MgS (space group P63mc) by DFT (PBEsol) => length of lattice vector a 4.008 Å, length of lattice vector c 12.96 Å, D_calc 2.077 g/cm3, mean NN distance 2.445 Å, smallest interatomic separation 2.443 Å [observed: MgS (cubic, Fm-3m): density 2.68 g/cm³ (theoretical density)]
VSnSe4 (space group P2/m), neutral antisite Sn on the vanadium sublattice, 24-atom supercell by PBE+D3(BJ) => DOS within ~0.4 eV of EF 0.517 states/eV per atom, spin polarization near the Fermi level 5.85 %, total spin magnetic moment of the cell 0.338 μB, largest atomic spin magnetic moment 1.181 μB
InGaAl2Sb4 (space group P1), Zn incorporated on the Al sublattice (site 2 of 2), 1/8 substitution by MACE-MPA-0 (machine-learned potential) => energy of substitution 0.13 eV
LuOs2Si2 (space group I4/mmm) by DFT (PBEsol) => volume 16.1 Å^3/atom
SnGeSe4, In incorporated on the Ge sublattice in a sheet, doped with 25% indium by DFT-LDA => work function Φ 6.06 eV
pyrochlore cadmium pyrotantalate, neutral vacancy on the Ta sublattice, 44-atom supercell, elemental reference states by DFT (PBEsol) => formation enthalpy 17.81 eV
TiW2 (space group P-3m1), (0001)-oriented surface, 16.5 Å thick by PET-MAD-S 1.6 (machine-learned potential) => surface energy γ 4.04 J/m²
copper manganese antimonide (space group F-43m) by DFT (PBEsol) (remark: not the ground state) => DOS within ~0.4 eV of EF 0.530 states/eV per atom, spin polarization near the Fermi level -33.81 %, largest atomic spin magnetic moment 3.794 μB [observed: ordered moment 3.8 μB (single crystal, for Mn, single-crystal neutron diffraction at low temperature)]
GeSiO4 (space group I41md), (110) surface, 4.3 Å film by PBEsol+D3(BJ) => ionisation energy 8.58 eV
ZnHgSSe (space group Pmm2), In incorporated on the Hg sublattice, 1/8 substitution by PET-MAD-S 1.6 (machine-learned potential) => energy of substitution -0.90 eV
lautite (CuAsS) (space group Pnma) by PET-OMAD-S (machine-learned potential) => volume 18.9 Å^3/atom [observed: volume 19.35 Å³/atom (298 K, diffraction)]
Rh2SiGe (space group Pmc2_1), (010)-oriented surface, 19.3 Å thick by PET-OMAD-S (machine-learned potential) => surface energy γ 2.40 J/m²